Simulation summary

At the PBE0 level, Ag3P11 (space group Cm) shows a calculated E_gap of 2.17 eV. At the PBEsol level, RbCrSe2 (space group C2/c) shows a maximum spin magnetic moment on a single atom of 1.536 μB. According to PBEsol, TiCoSi (space group Pnma) (uniaxial strain ε = -2% along [100]) has a density of states N(E) averaged over approximately EF ± 0.4 eV of 0.777 states/eV per atom, an E_strain of 4.204 meV atom⁻¹ and a uniaxial stress (tension positive) of -4.936 GPa. According to PBEsol+D3(BJ), K2Al2S3Te (space group C2) (remark: doubtful) has a hole effective mass (harmonic mean over directions) of 1.632 mₑ. At the HSE06 level, 87R-SiC (space group R3m) (+0.75% uniaxial strain along [1-100]) shows a calculated E_gap of 2.84 eV. When unstrained SiC (phase not stated) is measured, the band gap is 3.1 eV (polytype with 50% hexagonality). At the r²SCAN level, MgTaPt2 (space group Fm-3m) shows a minimum optical phonon frequency ω_min at the Γ point (imaginary modes negative) of 13.72 cm⁻¹. According to rev-vdW-DF2, ReCl6 (space group P-31m) (under biaxial strain of +2% in the (0001) plane) has a mean atomic volume of 24.5 Å³/atom. According to LDA, TiTa5Ge3 (space group R3) has a calculated E_gap of 0.00 eV. According to TASK, Nb2MoS4Se2 (space group P-6m2) has a density of states N(E) averaged over approximately EF ± 0.2 eV of 0.643 states/eV per atom. According to PBEsol, MnFeGe2 (space group P4/mmm) (-2.25% biaxial (100) strain at constant perpendicular cell length) has a net magnetization of 0.15 μB per atom. According to SevenNet-l3i5 (machine-learned potential), Fe2Rh4InGa (space group P4/mmm) has a minimum optical phonon frequency ω_min at the Γ point (imaginary modes negative) of 87.20 cm⁻¹. At the r²SCAN level, Ca3MgGe4O12 (space group Pm) shows a hole effective mass (harmonic mean over directions) of 2.566 mₑ. At the PBEsol level, NbCo6Ti5 (space group Cmmm) (at 2 GPa) shows a mean atomic volume of 12.8 Å³/atom. According to r2SCAN+rVV10, Ti2FeN (space group R-3m) has a net magnetization of 0.32 μB per atom. At the optPBE-vdW level, NaScS2 (space group R-3m) (uniaxial strain ε = +1.5% along [11-20]) shows a calculated E_gap of 1.71 eV. According to r2SCAN+D3(BJ), Mo3S4Te2 (space group P3m1) (under biaxial strain of -1% in the (0001) plane) has an ε⊥ (normal to the (0001) plane) of 0.344 %. At the r²SCAN level, La2Ta2C3 (space group C2/m) shows a ⟨dNN⟩ (Ta site, 4-fold coordination) of 2.151 Å. According to HSE06, ordered Al1.5Ga0.5Se3 (space group Cm) (under biaxial strain of +1.5% in the (001) plane) has an a-axis lattice constant of 13.38 Å, a lattice constant b of 7.191 Å, a c-axis length of 7.105 Å, a crystallographic density Dx of 3.616 g/cm3, an average nearest-neighbour interatomic distance of 2.377 Å and a shortest center-to-vertex distance in the Se coordination polyhedron of 2.344 Å. At the optB88-vdW level, MnCo3 (space group P63/mmc) shows a net magnetization of 1.68 μB per atom. In the lab, Co0.75Mn0.25 (alloy, Fm-3m) shows a saturation moment per atom of 0.5 μB (magnetisation). At the r2SCAN+D4 level, C18H14O2Se2 (space group P-1) (-1.5% biaxial strain in the (001) plane) shows a mean atomic volume of 10.6 Å³/atom. According to PBEsol, Sc3Ru2Pt (space group P4/mmm) has a mean atomic volume of 16.3 Å³/atom. According to SevenNet-0 (machine-learned potential), CaMn2O5 (space group Pmmn) (uniaxial strain ε = +1% along [001]) has an E_strain of 0.366 meV atom⁻¹ and a uniaxial stress (tension positive) of 1.047 GPa. At the r²SCAN level, Sr2Ag2PSb (space group P-6m2) (under biaxial strain of +3% in the (10-10) plane) shows a mean atomic volume of 27.2 Å³/atom. At the PBEsol level, Zr2Nb2CN (space group P3m1) shows a density of states N(E) averaged over approximately EF ± 0.2 eV of 0.671 states/eV per atom. At the PBEsol level, Nb5Mo (space group Cmmm) (at 16 GPa) shows a mean atomic volume of 15.9 Å³/atom. According to PET-MAD-S 1.6+D3(BJ) (machine-learned potential), PbCd4Se5 (space group Imm2) (uniaxial strain ε = -1.5% along [001]) has an E_strain of 0.229 meV atom⁻¹ and a uniaxial stress (tension positive) of -0.161 GPa. According to r²SCAN, ordered Sn1.25Si0.75C (space group P3m1) has an enthalpy of formation of 0.53 eV atom⁻¹. At the r²SCAN level, Ti2NiZn5 (space group I4/mmm) (under biaxial strain of -1% in the (110) plane) shows an a-axis lattice constant of 3.881 Å, a c-axis length of 14.64 Å, a crystallographic density Dx of 7.253 g/cm3, an average nearest-neighbour interatomic distance of 2.601 Å, a shortest center-to-vertex distance in the Zn coordination polyhedron of 2.567 Å and a longest Zn–X distance (X = first-shell neighbor) of 2.841 Å. At the r²SCAN level, ordered TiIn0.8Ga0.2 (space group P4/mmm) (uniaxial strain ε = -1.5% along [110]) shows an a-axis lattice constant of 2.931 Å, a c-axis length of 21.14 Å, a crystallographic density Dx of 7.026 g/cm3, an average nearest-neighbour interatomic distance of 2.878 Å, a shortest center-to-vertex distance in the Ti coordination polyhedron of 2.754 Å and a longest Ti–X distance (X = first-shell neighbor) of 3.049 Å. At the r²SCAN level, CdNi2Al (space group P4/mmm) shows a mean atomic volume of 13.2 Å³/atom. According to LAK, SrPdAs (space group P-6m2) has a calculated E_gap of 0.00 eV. At the SevenNet-l3i5+D3(BJ) (machine-learned potential) level, Cs3AlF6 (space group I4/mmm) shows a minimum optical phonon frequency ω_min at the Γ point (imaginary modes negative) of -106.6 cm⁻¹.